Compound & Space group & System & Functional & Remark & Result & measured \\
\hline
Ba$_3$Sn$_2$O$_7$ & No. 65 & (001) plane strained biaxially by -1% & HSE06 hybrid DFT & - & theoretical band gap 3.50 eV & - \\
Zr$_2$AlIn & No. 47 & - & HSE06 hybrid DFT & without LO-TO splitting & highest Γ-point phonon frequency 259 cm^-1 & - \\
Ti$_3$Zn & No. 139 & - & r2SCAN meta-GGA & - & in-plane ρλ product 14.99 10⁻¹⁶ Ω m²; product of resistivity and electron mean free path along the c direction 16.46 10⁻¹⁶ Ω m² & - \\
InGa$_2$BP$_4$ & No. 160 & (0001) plane strained biaxially by -0.5% & evGW0@r2SCAN & - & theoretical band gap 0.99 eV & - \\
InSiTe$_3$ & No. 162 & - & DFT-LDA & doubtful: it includes the strain energy of another functional's geometry & formation energy from the elements -0.17 eV atom⁻¹ & - \\
TiMoC & No. 8 & - & HSE06 hybrid DFT & - & theoretical band gap 0.00 eV & - \\
NaCd2GaO4 & I-42m & - & HSE06 hybrid DFT & - & theoretical direct gap E$_g$,dir 2.482 eV; m$_h$* (harmonic average over directions) 0.849 m0 & - \\
YTi$_2$N$_3$ & No. 139 & 4.5 GPa & DFT (PBEsol) & - & average DOS within approximately ±0.2 eV of the Fermi level 0.389 states/eV per atom & - \\
CdIn$_2$SiO$_6$ & No. 146 & - & DFT (PBEsol) & - & theoretical band gap 1.37 eV & - \\
Mg2Co3Ga & R-3m & +2% biaxial strain in the (0001) plane & HSE06 hybrid DFT & doubtful & strain energy E$_s$ 8.268 meV/atom; average of the two in-plane principal stresses (tension taken as positive) 4.129 GPa & - \\
PtNiCu$_2$ & No. 139 & - & r2SCAN meta-GGA & doubtful & mean magnitude of the group velocity on the Fermi surface 3.232 10⁵ m/s & - \\
In$_7$P$_2$As$_3$Sb$_2$ & No. 160 & uniaxial strain ∥ [1$\bar{1}$00]: -1.5% & DFT (PBEsol) & - & lowest zone-centre optic mode frequency (negative when imaginary) 21.62 cm^-1 & - \\
BaTi$_2$O$_5$ (barium dititanate) & No. 59 & - & AM05+U & - & theoretical direct gap E$_g$,dir 3.848 eV & - \\
RuO$_4$ (ruthenium tetroxide) & No. 15 & - & rVV10 & - & theoretical band gap 2.22 eV & - \\
Mg$_4$TeSe$_3$ & No. 221 & - & HISS & - & lowest zone-centre optic mode frequency (negative when imaginary) 62.32 cm^-1 & - \\
YNiCdSi$_2$ & No. 119 & - & HSE06 hybrid DFT & - & formation energy from the elements -0.50 eV atom⁻¹ & - \\
rutile tin dioxide & No. 136 & uniaxial strain ∥ [110]: +1.6% & rigid-ion Morse (force field) & - & strain energy E$_s$ 3.584 meV/atom; axial stress under uniaxial loading (tensile positive) 5.884 GPa & - \\
Sc2HfCu & P4/mmm & -1% uniaxial strain along [001] & HSE12s+SOC & - & theoretical band gap 0.00 eV & - \\
SrMg$_2$P$_2$O$_8$ & No. 147 & - & r2SCAN meta-GGA & without LO-TO splitting & highest Γ-point phonon frequency 1185 cm^-1 & - \\
Sr$_4$BaO$_5$ & No. 139 & - & r2SCAN meta-GGA & - & lowest zone-centre optic mode frequency (negative when imaginary) 64.06 cm^-1; ε$_∞$ (isotropic average) 3.599; static refractive index n(0) averaged over directions 1.897; n$_e$ − n$_o$ -0.004 & - \\
Fe6Co4NiPd & C2/m & - & DFT (PBEsol) & - & avg. distance from Ni to its 14 NNs 2.625 Å; avg. distance from Pd to its 14 NNs 2.644 Å & - \\
YSc3Al4Ge4 & Cm & - & DFT (PBEsol) & - & formation energy from the elements -0.66 eV atom⁻¹ & - \\
AgCuGa$_2$O$_4$ & No. 187 & - & DFT (PBEsol) & - & theoretical band gap 0.43 eV & - \\
MgTiNi$_4$ & No. 216 & with the lattice vectors of MgHfNi$_4$ & DFT (PBEsol) & - & bulk resistivity at room temperature 38.7 μΩ-cm & - \\
CoNbO$_3$ & No. 148 & - & PET-OMat-S (machine-learned potential) & not the ground state; without LO-TO splitting & highest Γ-point phonon frequency 549 cm^-1 & - \\
AuSn2 & R-3m & - & WC & - & average DOS within approximately ±0.2 eV of the Fermi level 0.442 states/eV per atom; mean magnitude of the group velocity on the Fermi surface 9.615 10⁵ m/s & - \\
La4As & Pm-3m & - & HSE06 hybrid DFT & - & bulk modulus B$_0$ 40 GPa & - \\
Pb3Sn3S2Se4 & P-3m1 & - & r2SCAN meta-GGA & - & formation energy from the elements -0.55 eV atom⁻¹ & - \\
Hf$_3$Zn$_2$In & No. 123 & uniaxial strain ∥ [001]: +1% & HSE06 hybrid DFT & - & average DOS within approximately ±0.2 eV of the Fermi level 0.619 states/eV per atom; strain energy E$_s$ 0.673 meV/atom; axial stress under uniaxial loading (tensile positive) 1.030 GPa & - \\
Y$_2$CN$_2$O$_2$ & No. 164 & [11$\bar{2}$0]–[1$\bar{1}$00] shear strain: +4.5% & r2SCAN meta-GGA & without LO-TO splitting & highest Γ-point phonon frequency 2139 cm^-1 & - \\
Cd$_2$InAl$_3$O$_8$ & No. 166 & with the lattice vectors of Zn$_2$InAl$_3$O$_8$ & HSE06 hybrid DFT & - & theoretical direct gap E$_g$,dir 4.344 eV & - \\
Pd$_2$Si (palladium silicide) & No. 129 & - & r2SCAN meta-GGA & - & average DOS within approximately ±0.2 eV of the Fermi level 0.126 states/eV per atom; Drude ħω_p (rms average over x, y and z) 3.591 eV; intraband plasma energy for polarisation parallel to the basal plane 3.713 eV; Drude plasma energy ħω_p along the c axis 3.334 eV; direction-averaged ρλ 29.64 10⁻¹⁶ Ω m²; in-plane ρλ product 26.96 10⁻¹⁶ Ω m² & Pd2Si (P-62m): plasma energy 2.8 eV (Drude fit to optical constants) \\